CdSnO3 (#11), -2.25% strain applied along the [010] axis by r2SCAN+D3(BJ) (remark: without LO-TO splitting) => maximum zone-center phonon frequency (no LO-TO splitting) 693 1/cm
Pd5Sn7 (#107) by DFT (PBEsol) (remark: without LO-TO splitting) => maximum zone-center phonon frequency (no LO-TO splitting) 202 1/cm
NbCo2Cu (#225), under biaxial strain of +1.5% in the (001) plane, other dimensions fixed by PET-OMAD-S (machine-learned potential) (remark: without LO-TO splitting) => maximum zone-center phonon frequency (no LO-TO splitting) 226 1/cm
triclinic CaGe2O5, +1% biaxial strain parallel to (100) by r2SCAN meta-GGA (remark: without LO-TO splitting) => maximum zone-center phonon frequency (no LO-TO splitting) 857 1/cm
BSiPN4 (#146), +3% biaxial strain parallel to (10-10) by r2SCAN meta-GGA (remark: without LO-TO splitting) => maximum zone-center phonon frequency (no LO-TO splitting) 1275 1/cm
NaAcSbH (#187) by SevenNet-l3i5+D3(BJ) (machine-learned potential) (remark: without LO-TO splitting) => maximum zone-center phonon frequency (no LO-TO splitting) 807 1/cm
Hf2ZrTaSi2 (#42) by DFT (PBEsol) (remark: without LO-TO splitting) => maximum zone-center phonon frequency (no LO-TO splitting) 379 1/cm
Pd6CuAu2Zn3 (#65) by PET-OMat-S (machine-learned potential) (remark: without LO-TO splitting) => maximum zone-center phonon frequency (no LO-TO splitting) 210 1/cm
Ag2CoAl3 (P4/mmm) by PET-OMat-S (machine-learned potential) (remark: without LO-TO splitting) => maximum zone-center phonon frequency (no LO-TO splitting) 312 1/cm
Ca4Bi6O13 (#38) by DFT (PBEsol) (remark: without LO-TO splitting) => maximum zone-center phonon frequency (no LO-TO splitting) 627 1/cm
HfTiCo2W2 (#44) by r2SCAN meta-GGA (remark: without LO-TO splitting) => maximum zone-center phonon frequency (no LO-TO splitting) 312 1/cm
MgMoN2 (P63/mmc), +1.6% biaxial strain in the (11-20) plane by PET-OMat-S (machine-learned potential) (remark: without LO-TO splitting) => maximum zone-center phonon frequency (no LO-TO splitting) 724 1/cm
Ba2OTe (#129), [001]–[100] shear strain: +1.5% by DFT (PBEsol) (remark: without LO-TO splitting) => maximum zone-center phonon frequency (no LO-TO splitting) 378 1/cm
kyawthuite (SbBiO4) (C2/c) by DFT (PBEsol) (remark: without LO-TO splitting) => maximum zone-center phonon frequency (no LO-TO splitting) 653 1/cm; vs expt.: highest zone-centre phonon 783 cm⁻¹ (powder, Raman)
CuInPbTe3Se (P1) by DFT (PBEsol) (remark: without LO-TO splitting) => maximum zone-center phonon frequency (no LO-TO splitting) 196 1/cm
Li4AgAu3Se4 (#12) by DFT (PBEsol) (remark: without LO-TO splitting) => maximum zone-center phonon frequency (no LO-TO splitting) 363 1/cm
In2Al2PAs3 (P3m1), -2.4% biaxial strain in the (10-10) plane by PET-MAD-S 1.6 (machine-learned potential) (remark: without LO-TO splitting) => maximum zone-center phonon frequency (no LO-TO splitting) 444 1/cm
GaMoO4F (#129), P = 12 GPa by SevenNet-0 (machine-learned potential) (remark: without LO-TO splitting) => maximum zone-center phonon frequency (no LO-TO splitting) 995 1/cm
HgZn3SeTe3 (#25) by SevenNet-l3i5 (machine-learned potential) (remark: without LO-TO splitting) => maximum zone-center phonon frequency (no LO-TO splitting) 183 1/cm
CsRbV2N4 (F-43m), +1% uniaxial strain along [110] by HSE06 hybrid DFT (remark: without LO-TO splitting) => maximum zone-center phonon frequency (no LO-TO splitting) 1088 1/cm
Fe2Ni2Tl (R-3m) by r2SCAN meta-GGA (remark: without LO-TO splitting) => maximum zone-center phonon frequency (no LO-TO splitting) 229 1/cm
Rb2Li2SiO4 (#12) by DFT (PBEsol) (remark: without LO-TO splitting) => maximum zone-center phonon frequency (no LO-TO splitting) 770 1/cm
AlB2P2As (Imm2), +0.5% biaxial strain in the (100) plane by DFT (PBEsol) (remark: without LO-TO splitting) => maximum zone-center phonon frequency (no LO-TO splitting) 686 1/cm
chalcopyrite CuGaS2, -0.75% biaxial strain parallel to (001) by PET-MAD-S 1.6 (machine-learned potential) (remark: without LO-TO splitting) => maximum zone-center phonon frequency (no LO-TO splitting) 350 1/cm; vs expt.: unstrained CuGaS2 (chalcopyrite, I-42d): highest zone-centre phonon 372 cm⁻¹ (Raman spectroscopy)